Ra₂GeO₄ (Pnma) / DFT-r2SCAN / mean surface energy of the equilibrium shape 0.69 J/m² / share of the equilibrium shape on its main form of face 23 % / flatness of the equilibrium shape 1.12 / elongation of the equilibrium shape 1.08 / sphericity of the equilibrium shape 0.93 / formation energy of a 5 nm particle -2.522 eV per atom
CdZnSn₂O₆ (R3) / DFT-r2SCAN / net moment 0.00 μB per atom
Ta4GeC2Sb2 (P-6m2) / DFT-r2SCAN / density 11.00 g/cm³ / energy above competing phases 55 meV/atom / cohesive energy 6.65 eV/atom / states at Fermi level 0.33 per eV per atom
KMoO₃ (Cmcm) / DFT-r2SCAN / energy of formation -2.20 eV per atom
gallium vanadate (Cmcm), point defect v_O⁰ / DFT-r2SCAN / change of the net moment by a vacancy 0.00 μB
monoclinic zirconium dioxide (P2₁/c), (110) facet / DFT-r2SCAN / surface energy 1.46 J/m² [expt.: ZrO2 (monoclinic, P21/c): mean surface energy 1.9 J/m² (surface enthalpy, derived from experimental data)]
hexagonal rhenium diboride / DFT-r2SCAN / shear modulus 292 GPa / Young's modulus 686 GPa [expt.: shear modulus 273 GPa (hexagonal ReB2 type, 295 K, resonant ultrasound spectroscopy), Young's modulus 712 GPa]
MgCd₂ZnO₄ (Imma) / r2SCANh / volume 11.2 Å³ per atom
tin tetraborate (Cc) / DFT-HSE06 / calculated band gap 4.53 eV
La₂NS (R3̄m), (101̄4) facet / DFT-PBEsol / work function 2.12 eV
Ac₄Bi₂MgO₄ (I4/mmm) / DFT-r2SCAN / density 9.18 g/cm³ / energy above competing phases 46 meV/atom / cohesive energy 5.51 eV/atom
AgBiF₄ (Cm), without spin polarization / r2SCAN0 / energy of formation -2.15 eV per atom
Ga15BiSb16 (I-43m), (211) surface / r2SCAN+rVV10 / surface energy 0.72 J/m²
Mg₃Zn₁₅Ge₂F₄₀ (P1̄) / DFT-HSE06 / net moment 0.00 μB per atom
NaAgBeSiS₄ (C222₁), (221) facet / DFT-r2SCAN / surface energy 0.29 J/m²
HfTi2O6 (Pbcn) / DFT-HSE06 / calculated band gap 4.91 eV
Be₃TeSe₂ (Cc) / DFT-HSE06 / calculated least direct gap 3.20 eV
CsWS₃ (C2/m), (110) facet / r2SCAN+rVV10 (remark: perhaps lowered by a distortion) / surface energy 0.18 J/m²
MnPtSi (Pnma) / DFT-r2SCAN / net moment 1.17 μB per atom [expt.: saturation moment per atom 1 μB (orthorhombic TiNiSi-type, in a saturating field, 2 K, pulsed-field magnetisation up to 600 kOe)]
cadmium germanium nitride (Pna2₁), (100) facet, against: water / r2SCAN+rVV10 / semilocal ionisation energy 5.99 eV / semilocal electron affinity 4.53 eV
In₂Al₃As₅ (Pmn2₁) / r2SCAN+rVV10 / energy of formation -0.49 eV per atom
K₂V(PO₄)₂ (C2/m) / r2SCAN+U / calculated least direct gap 1.27 eV
KPa₃O₈ (R3̄m), (0001) facet / r2SCAN+rVV10 / surface energy 0.18 J/m²
Cr3H3SiCO6 (P-3), (0001) surface / r2SCAN+U+rVV10 / ionization potential 5.87 eV
PrWN3 (Pnma) / DFT-r2SCAN / energy of formation -1.10 eV per atom
Hf3GaC (Cmcm) / DFT-r2SCAN / energy of formation -0.77 eV per atom
HfFeSi (P-62m) / DFT-r2SCAN / density 9.84 g/cm³ / energy above competing phases 16 meV/atom / cohesive energy 5.93 eV/atom / states at Fermi level 0.36 per eV per atom
PbMn₃(PO₄)₃ (Imma) / r2SCAN+U / largest atomic moment 4.23 μB / magnetisation 0.00 T / lead of parallel spins over the best other order -2 meV per magnetic atom
Mo2Te3Se (Pm) / r2SCAN+rVV10 / bulk modulus 39 GPa
K₂La₃Ge₃ (P6₃/mcm) / r2SCAN+rVV10 / volume 30.9 Å³ per atom
lithium hafnium chloride (P3̄1m) / r2SCAN+rVV10 / bulk modulus 34 GPa
Ti₃WC₄ (Cmmm), copper dissolved at low concentration / DFT-r2SCAN / heat of solution of Cu 2.52 eV / heat of solution of Cu at saturation 2.52 eV / change of volume by one atom of Cu 8.9 Å³ / excess of the heat at saturation over that from the element 0.00 eV